1. K3Ca2F7 (space group I4/mmm): r2SCAN volume 18.0 Å³/atom
2. Y2TaCo2 (space group Immm): PET-OMat-S (machine-learned potential) volume 19.4 Å³/atom
3. MgHf4TiNi6 (space group Imm2): CHGNet 0.3.0 (machine-learned potential) volume 15.4 Å³/atom
4. AgHBr2 (space group I4/mcm): WC volume 19.6 Å³/atom
5. copper cadmium germanium sulfide (space group Fmm2): PBEsol volume 19.4 Å³/atom; vs experiment: Cu2CdGeS4 (Pmn21): volume = 19.85 Å³/atom (diffraction)
6. Ce2NiGe (space group P21/m): PBEsol volume 21.0 Å³/atom
7. CrCo2Ge (space group Fm-3m): r2SCAN volume 11.5 Å³/atom
8. Al3GaSe6 (space group Cm), (001) plane strained biaxially by +1.5%: PET-OMAD-S (machine-learned potential) volume 28.0 Å³/atom
9. URh2Ge2 (space group I4/mmm): MACE-MPA-0 (machine-learned potential) volume 17.7 Å³/atom
10. pyrite-type PbO2 (space group Pa-3): MACE-MPA-0 (machine-learned potential) volume 13.6 Å³/atom; vs experiment: PbO2 (P42/mnm): volume = 13.87 Å³/atom (diffraction)
11. reidite (zirconium orthosilicate) (space group I41/a), at 4 GPa: HSE06 volume 9.6 Å³/atom; vs experiment: ZrSiO4 (I41/a) at ambient pressure: volume = 10.09 Å³/atom (diffraction)
12. orthorhombic silver aluminum oxide, uniaxially strained by +1% along [010]: r2SCAN volume 12.8 Å³/atom; vs experiment: unstrained AgAlO2 (Pna21): volume = 12.73 Å³/atom (diffraction)
13. simple cubic arsenic: LDA volume 19.2 Å³/atom; vs experiment: As (R-3m): volume = 21.30 Å³/atom (4 K, diffraction)
14. KSc2NbO6 (space group R3): PBEsol volume 12.7 Å³/atom
15. HfTiPt9In (space group I4/mmm), at 2 GPa: optPBE-vdW volume 16.2 Å³/atom
16. LaN2 (space group Fm-3m): PBEsol volume 15.9 Å³/atom